Sr2HfS4 (Pbam) was studied in HSE, where its calculated least direct gap equals 2.39 eV, its calculated band gap with spin-orbit coupling equals 2.38 eV and its calculated least direct gap with spin-orbit coupling equals 2.38 eV. Within HSE, rhombohedral Ir<sub>3</sub>S<sub>8</sub> (R-3, no. 148) is found to have a calculated least direct gap of 0.89 eV. Within HSE, NaBiMgS3 (P21/m) is found to have a calculated least direct gap of 2.42 eV, a calculated band gap with spin-orbit coupling of 1.66 eV and a calculated least direct gap with spin-orbit coupling of 1.66 eV. monoclinic KTbP<sub>2</sub>O<sub>7</sub>·2H<sub>2</sub>O (P2<sub>1</sub>/c, no. 14) was studied in HSE (remark: 4f levels left out), where its calculated least direct gap equals 6.88 eV. tetragonal strontium niobium oxynitride (I4cm, no. 108) was studied in HSE, where its calculated least direct gap equals 2.87 eV and its calculated band gap with spin-orbit coupling equals 2.72 eV. In the lab, SrNbO2N (alloy, I4/mcm) shows a band gap of 1.9 eV (optical absorption edge). Within r2SCAN+U, monoclinic MgCoO<sub>2</sub> (P2<sub>1</sub>/m, no. 11) is found to have a calculated least direct gap of 2.99 eV. orthorhombic LaAsS<sub>3</sub> (Pna2<sub>1</sub>, no. 33) was studied in r²SCAN, where its calculated least direct gap equals 1.46 eV. moctezumite (PbUTe<sub>2</sub>O<sub>8</sub>) was studied in HSE, where its calculated least direct gap equals 3.51 eV, its calculated band gap with spin-orbit coupling equals 3.27 eV and its calculated least direct gap with spin-orbit coupling equals 3.34 eV.